- Hf2RuRh (P4/mmm): r²SCAN lattice constant a 3.245 Å, lattice constant c 6.428 Å, density 13.76 g/cm³, mean distance to the nearest neighbour 2.800 Å, shortest distance between two atoms 2.798 Å
- VCoSi (Pnma, no. 62): r²SCAN lattice constant a 5.930 Å, lattice constant b 3.517 Å, lattice constant c 6.772 Å, density 6.489 g/cm³, mean distance to the nearest neighbour 2.316 Å, shortest distance between two atoms 2.225 Å [experiment: a = 5.954, b = 3.596, c = 6.856 Å (293 K, diffraction, on the paper's own axes)]